- In$_{4}$BAs$_{2}$PSb$_{2}$ (Cm, monoclinic), -2.4% biaxial strain in the (001) plane: HSE06 theoretical lowest direct band-gap energy E$_{dir}$ 0.405 eV, energy relative to the unstrained structure 11.13 meV per atom, average in-plane stress (σ$_{xx}$ + σ$_{yy}$)/2 (tensile > 0) -2.851 GPa
- CuIrSiS$_{4}$ (Imma, orthorhombic): r²SCAN theoretical lowest direct band-gap energy E$_{dir}$ 1.423 eV
- AgAlSe$_{2}$ (silver aluminum selenide) (P$\bar{4}$m2, tetragonal), +1.5% biaxial strain in the (001) plane, other dimensions held: mTASK theoretical lowest direct band-gap energy E$_{dir}$ 2.530 eV; vs measured: unstrained AgAlSe2 (I-42d): band gap = 2.55 eV
- RbCdP (rubidium cadmium phosphide) (P$\bar{6}$m2, hexagonal): HSE03 theoretical lowest direct band-gap energy E$_{dir}$ 0.786 eV
- TiMnRhGe (titanium manganese rhodium germanide) (F$\bar{4}$3m, cubic): PBEsol+SOC theoretical lowest direct band-gap energy E$_{dir}$ 0.177 eV
- ZrTeS$_{4}$ (C2/m, monoclinic): HSE06+D3 theoretical lowest direct band-gap energy E$_{dir}$ 1.542 eV
- WZ AlAs: WC theoretical lowest direct band-gap energy E$_{dir}$ 1.698 eV; vs measured: AlAs (phase not stated): smallest direct gap = 3.13 eV (4 K)
- rock-salt MgTe: MN12-SX theoretical lowest direct band-gap energy E$_{dir}$ 3.429 eV; vs measured: MgTe (F-43m): band gap = 3.6 eV
- YGa$_{3}$N$_{4}$ (yttrium gallium nitride) (Pmm2, orthorhombic): HSE06 theoretical lowest direct band-gap energy E$_{dir}$ 2.888 eV
- CuBC$_{4}$N$_{4}$ (P$\bar{4}$3m, cubic), -0.8% biaxial strain in the (001) plane: evGW@r2SCAN theoretical lowest direct band-gap energy E$_{dir}$ 6.477 eV
- Ge3Bi2Se2Te4 (R3m): HSE06 theoretical lowest direct band-gap energy E$_{dir}$ 0.565 eV
- Cd3PbTe4 (Pmm2): DD-RSH-CAM theoretical lowest direct band-gap energy E$_{dir}$ 2.406 eV
- ordered RbSi$_{0.5}$Ge$_{0.5}$H$_{3}$ (Pm, monoclinic): PBEsol+D3 theoretical lowest direct band-gap energy E$_{dir}$ 2.282 eV
- RbKS (rubidium potassium sulfide) (F$\bar{4}$3m, cubic): r²SCAN theoretical lowest direct band-gap energy E$_{dir}$ 2.817 eV
- cubic CdO$_{2}$ (Pa$\bar{3}$, cubic): mBEEF theoretical lowest direct band-gap energy E$_{dir}$ 2.111 eV
- K$_{2}$HgSe (potassium mercury selenide) (Fm$\bar{3}$m, cubic): WC theoretical lowest direct band-gap energy E$_{dir}$ 1.741 eV
- ordered InTe$_{0.25}$Se$_{0.25}$S$_{0.5}$ (R3m, rhombohedral): rVV10 (remark: doubtful: the gap is so narrow that the bands may be crossed or inverted) theoretical lowest direct band-gap energy E$_{dir}$ 0.100 eV
- Al$_{7}$P$_{3}$AsSb$_{3}$ (R3m, rhombohedral): HSE06 theoretical lowest direct band-gap energy E$_{dir}$ 1.152 eV
- Cu3AsS4 (I-42m), +1% uniaxial strain along [100]: HSE06 (remark: doubtful) theoretical lowest direct band-gap energy E$_{dir}$ 1.234 eV; vs measured: unstrained Cu3AsS4 (I-42m): band gap = 1.2 eV
- KSbS$_{2}$ (C2/c, monoclinic), -0.75% uniaxial strain along [010]: HSE06 theoretical lowest direct band-gap energy E$_{dir}$ 2.321 eV; vs measured: unstrained KSbS2 (C2/c): band gap = 1.67 eV (polycrystal, 300 K, database entry flagged as not calculated)
- Li2Ga2SeTe3 (C2): HSE06 theoretical lowest direct band-gap energy E$_{dir}$ 2.632 eV, directionally averaged hole effective mass (harmonic mean) 0.389 mₑ
- CdGa$_{4}$Bi$_{4}$Te (cadmium gallium bismuth telluride) (R3m, rhombohedral): HISS+SOC (remark: doubtful: the gap is so narrow that the bands may be crossed or inverted) theoretical lowest direct band-gap energy E$_{dir}$ 0.126 eV
- wurtzite ZnTe (P63mc), -0.75% biaxial strain in the (10-10) plane: HSEsol theoretical lowest direct band-gap energy E$_{dir}$ 2.173 eV; vs measured: ZnTe (P63mc): band gap = 2.3 eV (nanostructure, micro-photoluminescence of single nanowires at room temperature)
- Ag$_{2}$SnPbBr$_{6}$ (silver tin lead bromide) (Cm, monoclinic), +1% biaxial strain in the (001) plane: HSE06 theoretical lowest direct band-gap energy E$_{dir}$ 3.694 eV